[SevenNet-l3i5 (machine-learned potential)] Ir₂RhNb in P4/mmm, No. 123: shear modulus (Hill average) = 88.67 GPa, Young's modulus (Hill average) = 241.3 GPa, elastic constant C11 = 387.4 GPa, elastic constant C12 = 232.2 GPa, elastic constant C13 = 244.9 GPa, elastic constant C33 = 373.0 GPa
[PBEsol] ordered CuGaSe₀.₅Te₁.₅ in C2, No. 5: calculated band gap = 0.26 eV
[PBE0] NbInTlNaTe₄ in I222, No. 23: calculated band gap = 2.20 eV
[PBE0-1/3] ordered In₀.₂₅Al₀.₇₅P in P-4m2, No. 115, at 2 GPa: calculated smallest direct gap = 3.360 eV
[PBEsol] ordered AuIn₀.₅Al₀.₅Te₂ in I-4, No. 82: volume = 31.0 Å³/atom
[r2SCAN] Al₂GaCo₃ in P4/mmm, No. 123: lattice constant a = 2.832 Å, lattice constant c = 8.479 Å, density = 7.338 g/cm³, mean distance to the nearest neighbour = 2.449 Å
[PBEsol] La3YO8 in Cm: longitudinal speed of sound in a polycrystal = 5.417 km/s, transverse speed of sound in a polycrystal = 2.929 km/s, elastic Debye temperature = 400.0 K
[r2SCAN] Ti5Si in Cmmm: density of states within about 0.4 eV of the Fermi level = 1.152 states/eV per atom
[HSE06] AlTa₂ in Fmmm, No. 69, on the lattice of Mo2Al: calculated band gap = 0.00 eV; vs expt.: unstrained AlTa2 (P42/mnm): band gap 0 eV (metallic, no gap)
[r²SCAN+rVV10] Ag₅Au₂ in C2/m, No. 12: energy of formation = -0.06 eV/atom
[r2SCAN] Nb₂LuYO₈ in Cm, No. 8: volume = 15.0 Å³/atom
[HSE06] GaAuMg₂Se₄ in I-42m, No. 121: energy of formation = -0.92 eV/atom
[HSE06] PdKRb₂Cl₄F₂ in C2/m, No. 12: calculated band gap = 0.00 eV
[SCAN] TiCu₄Se₄ in I-42m, No. 121, on the lattice of Cu4TiS4: calculated band gap = 1.30 eV; vs expt.: TiCu4Se4 (cubic, sulvanite-related 2x2x2 superstructure, F-43c): band gap 1.15 eV (film, spectroscopic ellipsometry)
[rMS-RPBEl] ordered In₀.₅Al₀.₂₅Ga₀.₂₅S₀.₂₅Se₀.₇₅ in Cm, No. 8 (remark: doubtful: it includes the strain energy of another functional's geometry): energy of formation = -0.56 eV/atom
[r2SCAN] In2Ga2N3Sb in Amm2: energy of formation = 0.08 eV/atom